| crystal | space group | case | lab value | theory | remark | result |
|---|---|---|---|---|---|---|
| LaRh | Cmcm | (001) slab, LaRh-terminated, with LaRh beneath | - | r2SCAN | - | surface energy 1.15 J m-2 |
| SrMg$_2$Ga$_2$N$_4$ | Cm | (010) slab, SrMg$_2$Ga$_2$N$_4$-terminated, with SrMg$_2$Ga$_2$N$_4$ beneath | - | r2SCAN | - | energy of occupied surface states above the valence band maximum 0.27 eV; unoccupied surface-state position below the conduction band edge 0.40 eV; mean of the two principal surface stresses (tension positive) 0.3 N/m |
| GaSiAsS | P3m1 | - | - | r²SCAN+rVV10 | - | layer thickness z$_{max}$ − z$_{min}$ from atomic coordinates 4.51 angstrom; single-layer strain on separation from the parent crystal -0.2 %; d$_{interlayer}$ (bulk) 7.80 angstrom; minimum interatomic separation between neighbouring layers 3.91 angstrom |
| BaGa(BO3)F2 | P63/m | Mg on Ga's site | - | r²SCAN with HSE06 band edges | further charges may be stable | number of singly occupied orbitals in the 0 charge state 1; number of singly occupied orbitals in the -1 charge state 0.00 |
| cubic lead zirconate | - | - | - | r2SCAN | - | computed E$_g$^dir 2.88 eV; computed fundamental gap including spin–orbit effects 2.48 eV |
| Bi1.25Cr0.75Te3 | R-3m | random alloy | - | HSE06 | - | computed bandgap 0.47 eV |
| SrCaMgSbP | Cmc2$_1$ | (130) slab, Ca-terminated, with Mg beneath | - | r²SCAN+rVV10 | - | surface energy 0.77 J m-2 |
| Sr2MnZrS5 | Cmc21 | (010) surface, ending in half a plane of S over MnS, from the bulk band edges | - | r2SCAN | - | valence band maximum below the vacuum level 6.17 eV |
| wurtzite gallium nitride | - | gallium-site cobalt, growth conditions most conducive to defect formation | - | r²SCAN with HSE06 band edges | - | ΔH$_f$ (E$_F$ = E$_{VBM}$ + E$_g$/2) 2.51 eV |
| CrSeI | Cmcm | - | - | r²SCAN+rVV10 | - | spontaneous magnetization 0.40 T |
| LiPr2(CN2)2F3 | C2/c | neutral F vacancy, site 8f at 0.19 0.12 0.37, F-rich | - | r2SCAN | - | ΔE$_f$ without atomic relaxation 6.56 eV; change in total magnetization ΔM (4f moments not counted) 1 μ_B |
| BaSrZn | I4mm | (101) slab, Zn-terminated, with Ba beneath and, on the other side, Sr-terminated, with Ba beneath | - | r2SCAN | - | average surface energy of the two slab faces 0.57 J m-2; half the trace of the mean surface stress tensor (tensile positive) 0.1 N/m |
| Tl$_6$SCl$_4$ | P4/mnc | (001) slab, terminated by a half layer of Cl, with Tl beneath, from the bulk band edges | - | r²SCAN+rVV10 | - | electron affinity χ 3.56 eV |
| AgCuAl$_2$Te$_4$ | I$\bar{4}$ | copper-site manganese | - | r²SCAN+rVV10 with HSE06 band edges | - | PL FWHM (300 K, hole capture, initial charge 0) 0.20 eV |
| wurtzite zinc oxide | P6$_3$mc | sodium-chlorine pair ($\mathrm{Na_{Zn}}$–$\mathrm{Cl_{O}}$) | - | HSE06 | - | net spin magnetic moment m$_s$ at defect charge 0 0 μ_B |
| NaErO$_2$ | C2/c | oxygen vacancy defect, 8f site at (0.21, 0.44, 0.21), most favorable growth conditions for the defect | - | r²SCAN with HSE06 band edges | - | ΔH$_f$ (E$_F$ = E$_{VBM}$ + E$_g$/2) 0.85 eV |
| MgNiO$_2$ | P4/mmm | (001) slab, NiO-terminated, with MgO beneath, from the bulk band edges | - | r²SCAN+U | - | electron affinity χ 2.11 eV |
| tetragonal strontium magnesium molybdate | - | - | Sr2MgMoO6 (P-1): volume 12.27 Å³/atom (diffraction) | r2SCAN | - | cell volume per atom 12.3 A^3/atom |
| In$_7$GaO$_{12}$ | C2/c | indium-site magnesium, crystallographic site 4a located at 0, 0, 0 | - | r²SCAN with HSE06 band edges | further charges may be stable | emission bandwidth at 300 K for electron capture by a center of charge 0 0.53 eV |
| BaW$_2$TeO$_9$ | P2$_1$ | self-trapped hole polaron | - | r2SCAN | - | E$_{trap}$ 0.71 eV; energy level above the valence band maximum 1.78 eV; lattice distortion energy 1.07 eV; migration barrier 0.16 eV |
| Sr$_2$CuGaO$_3$S | P4/nmm | (001) slab, O-terminated, with Sr beneath, from the bulk band edges | - | r2SCAN | - | electron affinity χ 1.56 eV |
| Sr2Zn2As3 | C2/m | neutral Zn vacancy, site 4i at 0.46 0 0.19, Zn-rich | - | r2SCAN | - | ΔE$_f$ without atomic relaxation 1.43 eV; ΔM$_{tot}$ 0.0 μ_B |
| MnPd$_7$ | Cmmm | (110) slab, terminated by a half layer of Pd, with Pd, Pd, Pd and Mn beneath | - | r2SCAN | - | vacuum work function 4.78 eV |
| TlZnPO4 | P21 | (101) surface, ending in O over Tl2O | - | r2SCAN | - | energy of occupied surface states above the valence band maximum 0.24 eV; mean of the two principal surface stresses (tension positive) 0.0 N/m |
| Sc$_2$CF$_2$ | P$\bar{3}$m1 | carbon interstitial | - | r²SCAN+rVV10 with HSE06 band edges | - | no-phonon line energy for hole trapping by the defect in charge state 0 0.98 eV; relaxation energy E$_{rel}$ (hole capture, initial charge 0) 0.52 eV; average vibrational quantum for hole capture by a center of charge 0 72 meV; lower bound on the Huang–Rhys factor S for hole capture in charge state 0 7.1; classical activation barrier to radiationless hole capture at a centre of charge 0 0.10 eV |
| CuMg$_2$GaS$_4$ | I$\bar{4}$2m | copper vacancy defect | - | r²SCAN with HSE06 band edges | further charges may be stable | number of singly occupied orbitals in the 0 charge state 1; number of singly occupied orbitals in the -1 charge state 0.00 |
| Sr$_6$Pd$_5$O$_{15}$ | C2 | oxygen-site chlorine, 4c site (0.14, 0.85, 0.85), in equilibrium with the host's decomposition products | - | r²SCAN with HSE06 band edges | further charges may be stable | ΔH$_f$ (E$_F$ = E$_{VBM}$ + E$_g$/2) 1.54 eV |
| carbon | Fd$\bar{3}$m | substitutional nitrogen atom | - | r²SCAN with HSE06 band edges | - | number of singly occupied orbitals in the +1 charge state 0.00; number of singly occupied orbitals in the 0 charge state 1; number of singly occupied orbitals in the -1 charge state 0.00 |
| KSn(C2O4)F | P21/c | (100) surface, ending in Sn over O | - | r²SCAN+rVV10 | - | computed surface band gap 2.82 eV |
| SrVO$_2$(SeO$_3$)F | Pbca | interstitial hydrogen | - | r²SCAN with HSE06 band edges | further charges may be stable | number of singly occupied orbitals in the +1 charge state 0.00; number of singly occupied orbitals in the 0 charge state 1 |
| CuAl$_{0.25}$Ga$_{0.75}$Te$_2$ | I$\bar{4}$2d | disordered solid solution | CuAl0.25Ga0.75Te2 (alloy, I-42d): band gap 1.34 eV (nanostructure) | HSE06 | - | computed bandgap 1.52 eV |
| AgCd$_2$GaSe$_4$ | I$\bar{4}$2m | cadmium-site lithium, growth conditions most conducive to defect formation | - | r²SCAN+rVV10 with HSE06 band edges | - | ΔH$_f$ (E$_F$ = E$_{VBM}$ + E$_g$/2) 0.31 eV |